How well do first-principles methods describe TcCl4 (Pbca)?

Volume. Experiment gives 24.69 Å³/atom (diffraction) and 24.14 Å³/atom (100 K, diffraction). Calculations give 24.29 Å³/atom with r2SCAN+rVV10.

Curie-Weiss temperature. Measurements give -57 K (crude Curie-Weiss fit to three higher-temperature points, magnetic susceptibility) and 57 K. Calculations give -30 K with r2SCAN+rVV10.

Density. Experiment gives 3.3 g/cm³. Calculations give 3.28 g/cm³ with r2SCAN+rVV10.